First-principles data

According to PBEsol, rhombohedral vanadium aluminum oxide (VAlO3) [R32, no. 155] has a lattice parameter a of 4.919 Å, a cell parameter along the c axis of 13.20 Å, a density of 4.538 g/cm³, a mean nearest-neighbour (NN) spacing of 1.915 Å, a shortest V–X distance (X in the first shell) of 1.956 Å and a largest V–ligand distance in the first coordination shell of 2.057 Å. At the PBEsol level, In2Sb2PAs3 [Pmm2] shows a lattice parameter a of 5.609 Å, a unit-cell parameter b of 8.040 Å, a cell parameter along the c axis of 4.072 Å, a density of 6.590 g/cm³, a mean nearest-neighbour (NN) spacing of 2.728 Å and a shortest Sb–X distance (X in the first shell) of 2.704 Å. According to PBE+U, trigonal manganese mercury oxide (MnHg4O5) [P3m1, no. 156] has a lattice parameter a of 3.659 Å and a cell parameter along the c axis of 30.43 Å. At the PBEsol level, monoclinic Cd6S5Se [Cm, no. 8] shows a lattice parameter a of 15.34 Å, a unit-cell parameter b of 4.159 Å, a cell parameter along the c axis of 9.887 Å, a density of 4.986 g/cm³, a mean nearest-neighbour (NN) spacing of 2.532 Å and a conventional unit cell angle β of 105.2 deg. According to PBEsol, K2TaNbO6 [Pm] has a lattice parameter a of 4.004 Å, a unit-cell parameter b of 3.979 Å, a cell parameter along the c axis of 7.986 Å, a density of 5.848 g/cm³, a mean nearest-neighbour (NN) spacing of 2.108 Å and a conventional unit cell angle β of 90.05 deg. At the PBEsol level, ZrTiCu2 [P4mm] (+1% biaxial strain in the (001) plane) shows a lattice parameter a of 4.433 Å, a cell parameter along the c axis of 9.450 Å, a density of 7.140 g/cm³, a mean nearest-neighbour (NN) spacing of 2.669 Å, a shortest Cu–X distance (X in the first shell) of 2.591 Å and a largest Cu–ligand distance in the first coordination shell of 3.168 Å. According to PBE, orthorhombic Si3Ge2Sn [Imm2, no. 44] has a lattice parameter a of 4.061 Å, a unit-cell parameter b of 4.067 Å, a cell parameter along the c axis of 17.30 Å, a density of 4.049 g/cm³, a mean nearest-neighbour (NN) spacing of 2.460 Å and a shortest Sn–X distance (X in the first shell) of 2.581 Å. At the PBE level, tetragonal lutetium tantalum oxide (LuTaO4) [P-4m2, no. 115] shows a lattice parameter a of 3.564 Å, a cell parameter along the c axis of 5.327 Å, a density of 10.30 g/cm³, a mean nearest-neighbour (NN) spacing of 2.077 Å and a d_min(Ta–any atom) of 2.017 Å. Measurements on LuTaO4 (phase not stated) find a density of 9.75 g/cm³. According to r²SCAN, tetragonal CaTiO3 perovskite (-3% uniaxial deformation along [110]) has a lattice parameter a of 5.302 Å, a cell parameter along the c axis of 7.861 Å, a density of 4.089 g/cm³, a mean nearest-neighbour (NN) spacing of 2.030 Å, a shortest O–X distance (X in the first shell) of 1.904 Å and a largest O–ligand distance in the first coordination shell of 1.965 Å. When unstrained CaTiO3 (orthorhombic perovskite, Pnma) is measured, the density is 4.03 g/cm³. When unstrained CaTiO3 (tetragonal, I4/mcm) is measured, a = 5.498, c = 7.783 Å (high-temperature phase, between 1498 and 1634 K). According to PBE, monoclinic indium gallium aluminum nitride (In2GaAlN4) [Cm, no. 8] has a lattice parameter a of 12.37 Å, a unit-cell parameter b of 3.360 Å, a cell parameter along the c axis of 5.869 Å, a density of 5.885 g/cm³, a mean nearest-neighbour (NN) spacing of 1.993 Å and a conventional unit cell angle β of 117.9 deg. According to PBE, hexagonal vanadium molybdenum nitride (VMoN2) [P-6m2, no. 187] has a lattice parameter a of 2.845 Å, a cell parameter along the c axis of 10.77 Å, a density of 7.694 g/cm³ and a mean nearest-neighbour (NN) spacing of 2.110 Å. At the PBE level, rock-salt GaN [Fm-3m] (+0.8% uniaxial strain along [111]) shows a lattice parameter a of 4.277 Å, a density of 7.110 g/cm³, a mean nearest-neighbour (NN) spacing of 2.138 Å, a shortest N–X distance (X in the first shell) of 2.138 Å, a largest N–ligand distance in the first coordination shell of 2.138 Å and a mean lateral strain ε_lat of -0.100 %. In the lab, unstrained GaN (wurtzite, P63mc) shows a density of 6.1 g/cm³ (300 K). At the PBEsol level, trigonal gallium aluminum nitride (Ga2AlN3) [P3m1, no. 156] shows a lattice parameter a of 3.158 Å, a cell parameter along the c axis of 15.38 Å, a density of 5.213 g/cm³, a mean nearest-neighbour (NN) spacing of 1.919 Å, a shortest Ga–X distance (X in the first shell) of 1.934 Å and a largest Ga–ligand distance in the first coordination shell of 1.960 Å. According to r²SCAN, Sr3ZrHfTiO9 [Amm2] (-1.5% biaxial strain in the (100) plane) has a lattice parameter a of 4.100 Å, a unit-cell parameter b of 5.647 Å, a cell parameter along the c axis of 16.99 Å, a density of 6.117 g/cm³, a mean nearest-neighbour (NN) spacing of 2.123 Å and a shortest Ti–X distance (X in the first shell) of 1.913 Å. At the PBE level, wurtzite ZnO [P63mc] (+1.2% uniaxial strain along [0001]) shows a lattice parameter a of 3.275 Å, a cell parameter along the c axis of 5.369 Å, a density of 5.420 g/cm³, a mean nearest-neighbour (NN) spacing of 2.006 Å, a shortest O–X distance (X in the first shell) of 2.006 Å and a largest O–ligand distance in the first coordination shell of 2.016 Å. When unstrained ZnO (P63mc) is measured, the density is 5.6 g/cm³ (pigment). When unstrained ZnO (wurtzite (B4), P63mc) is measured, a = 3.248, c = 5.207 Å (powder, 300 K, energy-dispersive synchrotron XRD). According to PBEsol, orthorhombic vanadium molybdenum cobalt silicide (VMoCo2Si2) [Pmn21, no. 31] (under biaxial strain of -1.5% in the (001) plane) has a lattice parameter a of 3.475 Å, a unit-cell parameter b of 5.885 Å, a cell parameter along the c axis of 6.905 Å, a density of 7.546 g/cm³, a mean nearest-neighbour (NN) spacing of 2.310 Å and a shortest V–X distance (X in the first shell) of 2.488 Å. According to PBEsol, Fe2AlO4 spinel [Fd-3m, no. 227] has a lattice parameter a of 8.248 Å, a density of 4.799 g/cm³ and a mean nearest-neighbour (NN) spacing of 1.866 Å. When it is measured, a = 8.31 Å (powder XRD). According to PBE, monoclinic InAl5 intermetallic [P2/m, no. 10] (-1.2% uniaxial deformation along [001]) has a lattice parameter a of 5.153 Å, a unit-cell parameter b of 2.981 Å, a cell parameter along the c axis of 7.117 Å, a density of 3.793 g/cm³, a mean nearest-neighbour (NN) spacing of 2.851 Å and a shortest In–X distance (X in the first shell) of 2.977 Å. According to PBEsol, orthorhombic Fe2CoNi5 intermetallic [Pmmm, no. 47] (under biaxial strain of -1.6% in the (100) plane) has a lattice parameter a of 3.533 Å, a unit-cell parameter b of 3.467 Å, a cell parameter along the c axis of 6.822 Å, a density of 9.222 g/cm³, a mean nearest-neighbour (NN) spacing of 2.428 Å and a shortest Fe–X distance (X in the first shell) of 2.421 Å. According to PBEsol, Na3As-type Rb3Sb (under biaxial strain of -1.2% in the (0001) plane) has a lattice parameter a of 6.213 Å, a cell parameter along the c axis of 11.17 Å, a density of 3.363 g/cm³, a mean nearest-neighbour (NN) spacing of 3.650 Å, a shortest Sb–X distance (X in the first shell) of 3.587 Å and a largest Sb–ligand distance in the first coordination shell of 4.046 Å. In experiments on unstrained Rb3Sb (Na3As type, P63/mmc), a = 6.283, c = 11.18 Å. In experiments on unstrained Rb3Sb (cubic), the density is 3.64 g/cm³ (X-ray density). At the PBE level, RuCoNiSi6 [P3m1] (+1.5% biaxial strain in the (0001) plane) shows a lattice parameter a of 3.896 Å, a cell parameter along the c axis of 9.576 Å, a density of 5.108 g/cm³, a mean nearest-neighbour (NN) spacing of 2.347 Å, a shortest Ru–X distance (X in the first shell) of 2.412 Å and a largest Ru–ligand distance in the first coordination shell of 2.508 Å. At the PBEsol level, orthorhombic AlBNAs [Pmm2, no. 25] shows a lattice parameter a of 2.704 Å, a unit-cell parameter b of 3.578 Å, a cell parameter along the c axis of 5.029 Å, a density of 4.324 g/cm³, a mean nearest-neighbour (NN) spacing of 1.815 Å and a shortest N–X distance (X in the first shell) of 1.565 Å. According to PBEsol, tetragonal LaOF [P4/nmm] (-3.6% uniaxial strain along [110]) has a lattice parameter a of 3.982 Å, a cell parameter along the c axis of 5.834 Å, a density of 6.249 g/cm³, a mean nearest-neighbour (NN) spacing of 2.435 Å, a shortest F–X distance (X in the first shell) of 2.586 Å and a largest F–ligand distance in the first coordination shell of 2.917 Å. In experiments on unstrained LaOF (phase not stated), the density is 6.02 g/cm³. In experiments on unstrained LaOF (γ, PbFCl type, P4/nmm), a = 4.091, c = 5.852 Å. According to PBE+D3(BJ), trigonal InAl5N3As3 [P3m1, no. 156] (P = 8 GPa) has a lattice parameter a of 3.042 Å, a cell parameter along the c axis of 22.18 Å, a density of 4.824 g/cm³, a mean nearest-neighbour (NN) spacing of 2.045 Å, a shortest Al–X distance (X in the first shell) of 1.783 Å and a largest Al–ligand distance in the first coordination shell of 1.909 Å.